DFT results

Q: What does PBE+D3(BJ) give for a 2D sheet of GaTeCl in Pnnm (3-layer)?
A: The hole mass (harmonic mean over directions) is 0.311 m_e.

Q: What does DFT-PBE give for the (110) surface of rock-salt SrTe in Fm-3m (18.7 Å film)?
A: The electron affinity is 2.70 eV.
Experimentally, SrTe (Fm-3m) has an electron affinity of 2.4 eV (temperature dependence of conductivity and thermionic emission).

Q: What does DFT-PBE give for B1 YN?
A: The volume is 14.8 Å³ per atom.
Experimentally, it has a volume of 14.50 Å³/atom (diffraction).

Task: estimate the DFT-PBEsol result for a neutral N vacancy defect (VN) (next to 5 Ta and 1 Ti) in TiTa2N3 in I4/mmm (periodic cell with 30 atoms).
Answer: density of states within about 0.4 eV of the Fermi level 0.383 states/eV per atom

Q: What does SevenNet-0+D3(BJ) (machine-learned potential) give for In replacing Sn (InSn) (site 2 of 2) in HgZn2Sn3P6 in P-4m2 (on 1 of 6 sublattice sites)?
A: The substitution energy is 0.31 eV.

Task: estimate the DFT-PBE result for the (110) surface of WGeSi in I4mm (9.3 Å film).
Answer: surface energy 1.92 J/m²

Q: What does PBE+D3(BJ) give for Sb replacing Se (SbSe) (next to 1 As and 2 Hg) in Hg3AsSe4I in P63mc (on 1 of 16 sublattice sites) (remark: doubtful)?
A: The net spin moment of the cell is 0.107 μB and the largest spin moment on one atom is 0.017 μB.

Task: estimate the DFT-HSE06 result for a (11-20) slab of Al2PAs in R3m (d_slab = 5.9 Å).
Answer: theoretical smallest direct gap 0.940 eV